Compound, Space group, Case, Method, Remark, Result, experiment
tungsten ditelluride (WTe₂), -, "two-dimensional crystal, in-plane strain: -0.8%, biaxial", GGA-PBEsol, without LO-TO splitting, highest-frequency Γ mode without LO–TO splitting 248 1/cm, -
KLaHfO₄, #129, -, r2SCAN meta-GGA, -, heat of formation -3.43 eV/atom, -
ZrSnSe4, P-3m1, -2.4% biaxial strain in the (0001) plane, PBE+D3(BJ), -, unit-cell parameter a 3.692 Å; lattice parameter c 24.47 Å; crystal density 6.047 g cm⁻³; mean distance to the closest neighbouring atom 2.682 Å; distance from selenium to the closest atom in its first coordination shell 2.675 Å; longest Se–X distance (X = first-shell neighbor) 2.688 Å, -
antimony telluride (Sb₂Te₃), -, "two-dimensional crystal, in-plane strain: +1.5%, biaxial", GGA-PBEsol, -, ionization potential (IP) 5.04 eV, -
MoW3Se8, -, "sheet, +2% biaxial strain in its plane", GGA-PBE, -, E_vac − E_CBM 3.96 eV, -
SnGeSi₂O₈, #44, +1.5% uniaxial strain parallel to [010], GGA-PBEsol, -, computed band gap Eg 2.50 eV, -
Sn₃CdO₄, #12, "(001) in-plane biaxial strain of +3.6%, no out-of-plane cell relaxation", rev-vdW-DF2, -, mean distance to the closest neighbouring atom 2.187 Å; distance from tin to the closest atom in its first coordination shell 2.147 Å; longest Sn–X distance (X = first-shell neighbor) 2.514 Å, -
ordered Zr₀.₅Hf₀.₅Si, #47, -, MACE-MPA-0 (machine-learned potential), -, volume per atom 18.1 A^3/atom, -
GaVC₂, #186, -, PET-OMAD-S (machine-learned potential), without LO-TO splitting, highest-frequency Γ mode without LO–TO splitting 862 1/cm, -
ordered Ni₂Ge₀.₅Sn₀.₅, #187, at 5 gigapascals, GGA-PBEsol, -, N(E) within ~0.2 eV of EF 0.590 states/eV per atom, -
SnGe3Te4, Cm, -1.5% biaxial strain in the (001) plane, GGA-PBEsol, doubtful: the gap is so narrow that the bands may be inverted, harmonic mean of the directional hole effective masses 0.113 m0, -
zinc-blende gallium nitride, -, -, DFT-LDA, -, volume per atom 11.2 A^3/atom, GaN (P63mc): volume = 11.52 Å³/atom (diffraction)
CaCd₂As₂, #164, -, SevenNet-0 (machine-learned potential), -, volume per atom 25.0 A^3/atom, volume = 23.99 Å³/atom (diffraction)
Pb₃ZrTi₂O₉, #99, -1% uniaxial strain parallel to [001], DFT-LDA, -, volume per atom 12.7 A^3/atom, -
MgZn₂O₃, #9, -, GGA-PBEsol, -, unit-cell parameter a 9.740 Å; unit cell dimension b 5.623 Å; lattice parameter c 6.141 Å; crystal density 4.741 g cm⁻³; mean distance to the closest neighbouring atom 1.969 Å; lattice angle β of the conventional cell 122.2 °, -
ZrTa₂TiSi₄, #47, -, GGA-PBEsol, -, volume per atom 15.6 A^3/atom, -
PtNi₆, #12, "spin-polarized, FM", GGA-PBEsol, -, magnetic moment 0.58 μB per atom, -
brownmillerite barium indate, -, "uniaxially strained by +1.5% along [001], zero transverse strain", GGA-PBE, -, computed lowest direct band-gap energy E_dir 0.938 eV, "Ba2In2O5 (Ima2): optical gap = 2.94 eV (at an unstated temperature, by diffuse reflectance spectroscopy, on a polycrystal)"
α-nickel(II) sulfide, #194, +2.4% isotropic strain within the (0001) plane, GGA-PBE, without LO-TO splitting, highest-frequency Γ mode without LO–TO splitting 264 1/cm, unstrained NiS (R3m): highest zone-centre phonon = 370 cm⁻¹ (Raman)
ScGe₂SbTe₅, #156, sheared by +4.5% between the [11̄00] and [0001] axes, r2SCANh, -, computed lowest direct band-gap energy E_dir 0.763 eV, -
SnGe₂O₆, #15, +1% isotropic strain within the (001) plane, GGA-PBEsol, -, unit-cell parameter a 10.15 Å; unit cell dimension b 9.128 Å; lattice parameter c 5.599 Å; crystal density 4.898 g cm⁻³; mean distance to the closest neighbouring atom 1.783 Å; distance from tin to the closest atom in its first coordination shell 1.996 Å, -
In₂GaPAs₂, #156, +2% uniaxial strain parallel to [0001], SevenNet-l3i5 (machine-learned potential), without LO-TO splitting, highest-frequency Γ mode without LO–TO splitting 324 1/cm, -
Ta₂TiN₃, #174, -, GGA-PBE, -, volume per atom 11.2 A^3/atom, -
MgPbZr₂S₆, #25, -, GGA-PBEsol, -, crystal density 3.717 g cm⁻³; mean distance to the closest neighbouring atom 2.437 Å; unit-cell parameter a 4.321 Å; unit cell dimension b 9.963 Å; lattice parameter c 6.291 Å; average distance from the Mg site to its 4 nearest neighbors 2.419 Å, -